## Sn2PtS3Se3 [Cm, no. 8], freestanding sheet, 2-layer-thick film
PBE results
remark: doubtful
VBM depth below vacuum: 5.68 eV

## YNbO4 (0 0 1) surface [P2/c, no. 13], 7.9 Å thick layer
r2SCAN results
γ_surf: 1.04 J m-2

## face-centered cubic Pt
r2SCAN results
cell volume per atom: 15.3 Å³ per atom
experiment: volume = 15.09 Å³/atom (diffraction)

## Al4PAs2Sb [R3m, no. 160], Ge_Sb, 1/4 substitution
PET-OMat-S (machine-learned potential) results
substitution energy E_sub: 0.36 eV

## CsCl-type AlFe
PBE results
theoretical energy band gap: 0.00 eV
experiment: band gap = 0 eV (metallic, no gap)

## TiBr3Cl [P2, no. 3]
rSCAN results
remark: doubtful: it includes the strain energy of another functional's geometry
ΔE_mix vs. P2/c TiCl4 and P2/c TiBr4: 1.233 meV/atom

## BP [I-4m2], neutral B vacancy, under +1.6% of biaxial strain in the (001) plane, 32-atom cell
PBE results
theoretical largest energy gap near the Fermi level: 0.353 eV
theoretical occupied-unoccupied gap: 0.000 eV
experiment: undoped BP (F-43m): band gap = 2.0 eV (298 K)

## Ba2NbRuO6 [Fm-3m, no. 225]
HSE06 results
theoretical energy band gap: 0.00 eV

## SnHgS2 [R3m, no. 160], freestanding sheet, 1-layer slab
LDA results
remark: doubtful
work function: 5.83 eV

## L11 CuNi [R-3m], (11-20) surface, 6.2 Å film
EAM (force field) results
γ_surf: 2.79 J m-2

## Zn6Te2SSe3 [C2]
Stillinger-Weber (force field) results
polycrystalline transverse sound velocity: 2.511 km/s
Debye temperature (elastic): 289.0 K

## HfZrTiN3 (0 1 0) surface [Imm2, no. 44], 9.0 Å thick layer
revPBE results
remark: doubtful: it includes the strain energy of another functional's geometry
γ_surf: 1.21 J m-2

## ZrO2, (100) film, about 10 Å thick
HSE06@PBE results
theoretical minimum vertical band gap: 5.449 eV

## TaNbS2Se2 [C2/m], sheet, 1 layer
LDA results
work function: 5.24 eV

## BN [Fmm2], O substituting for N, under +0.75% of biaxial strain in the (010) plane, 1 in 12
GFN1-xTB (tight binding) results
theoretical largest energy gap near the Fermi level: 3.661 eV
theoretical occupied-unoccupied gap: 0.000 eV
experiment: undoped BN (P63/mmc): optical gap = 5.96 eV (luminescence excitation)

## InGa3Se4 [P2_1/m, no. 11], freestanding sheet, 1-layer slab
r2SCAN+D4 results
remark: doubtful
electron affinity (EA): 3.77 eV